W3MoS3Se5 (Cm), +1.6% biaxial strain in the (100) plane by PBE+D3(BJ) => theoretical band gap E$_{g}$ 0.70 eV
InGaSe3 (P63/mmc) by r2SCAN meta-GGA => average volume per atom 24.9 Å^3/atom
Al$_{2}$CuTa (I4/mmm) by DFT (PBE) => average volume per atom 15.6 Å^3/atom
Ga$_{8}$Se$_{7}$Te (P3m1), (0001) in-plane biaxial strain of -0.8% by PBE+D3(BJ) => lattice parameter along the a axis 3.789 Å, unit-cell parameter c 32.17 Å, calculated density 5.141 g/cm^3, nearest-neighbor distance averaged over all atoms 2.475 Å, shortest Te nearest-neighbour distance 2.606 Å, longest Te bond length in the first coordination shell 2.606 Å
HgPb (P$\bar{6}$m2) by DFT (PBEsol) => average volume per atom 26.7 Å^3/atom
Ba$_{2}$IrO$_{6}$Sr (Fm$\bar{3}$m), uniaxial [001] strain of -1% by r2SCAN meta-GGA (remark: not the ground state) => magnetic moment per atom 0.30 μB per atom
SnSi7 (P-4m2) by DFT (PBEsol) => theoretical E$_{g}$ (direct) 0.262 eV
GeSi$_{2}$ (C2/m) by HSE06 hybrid DFT => theoretical band gap E$_{g}$ 1.12 eV
tetragonal tin monophosphide, under biaxial strain of -3% in the (001) plane, other dimensions fixed by PET-MAD-S 1.6 (machine-learned potential) => strain energy per atom 29.09 meV/atom, average in-plane stress (tensile positive) -7.540 GPa
yttrium orthoniobate (P$\bar{4}$m2) by DFT (PBEsol) (remark: doubtful: it includes the strain energy of another functional's geometry) => enthalpy of formation -3.07 eV/atom
PSbScV (P6$_{3}$mc), +3.38% [0001]/[11$\bar{2}$0] shear strain by revPBE (remark: doubtful) => D(E) averaged from about 0.2 eV below to about 0.2 eV above E$_{F}$ 0.333 states/eV per atom
AgGdPb (P6$_{3}$/mmc) by DFT (PBE) (remark: doubtful) => D(E) averaged from about 0.2 eV below to about 0.2 eV above E$_{F}$ 0.713 states/eV per atom, electron spin polarization in an energy window around E$_{F}$ -41.47 %
Pt (Fm-3m) by r2SCAN meta-GGA => average volume per atom 15.4 Å^3/atom [experiment: volume = 15.09 Å³/atom (diffraction)]
lead metastannate (P4mm) by DFT (PBEsol) => frequency of the lowest Γ-point optical mode (negative values denote imaginary frequencies) -63.26 1/cm, mean electronic dielectric constant ε$_{∞}$ 5.921, long-wavelength refractive index n$_{∞}$ averaged over polarisation directions 2.433, n$_{e}$ − n$_{o}$ -0.081
Mg$_{2}$O$_{6}$SnZr (P4/mmm) by DFT (PBE) => CBM effective mass 0.25 m0
LaAgZnAs2 (P3m1) by MACE-MPA-0 (machine-learned potential) (remark: without LO-TO splitting) => maximum zone-center phonon frequency (no LO-TO splitting) 177 1/cm
Fe$_{2}$H$_{2}$HfTi (Amm2) by PET-OMat-S (machine-learned potential) => average volume per atom 10.4 Å^3/atom
ZrO2 (P42/nmc) by DFT (PBEsol) => enthalpy of formation -3.69 eV/atom [experiment: ZrO2 (monoclinic, P21/c): formation enthalpy = -1100.6 kJ/mol (298 K)]
tetragonal Co2PtRuSi8 (P4/mmm, #123) by RPBE => enthalpy of formation -0.34 eV/atom
In3AlN3As (Pm) by DFT (PBE) => calculated density 5.819 g/cm^3, nearest-neighbor distance averaged over all atoms 2.115 Å, lattice parameter along the a axis 5.936 Å, unit-cell edge length b 3.701 Å, unit-cell parameter c 6.346 Å, lattice parameter β (conventional cell) 91.65 deg
BeCdHgTe$_{3}$ (P3m1), uniaxial [1$\bar{1}$00] strain of -1.5% by DFT (PBE) => mean transverse strain ε$_{trans}$ 0.459 %
AlLa$_{2}$O$_{6}$Ru (Fm$\bar{3}$m) by DFT-LDA => frequency of the lowest Γ-point optical mode (negative values denote imaginary frequencies) -172.6 1/cm
HfN$_{2}$V (Imm2) by DFT (PBEsol) => enthalpy of formation -1.37 eV/atom
dibarium nitride (R$\bar{3}$m) by PBE+D3(BJ) => average volume per atom 33.6 Å^3/atom [experiment: volume = 35.03 Å³/atom (293 K, diffraction)]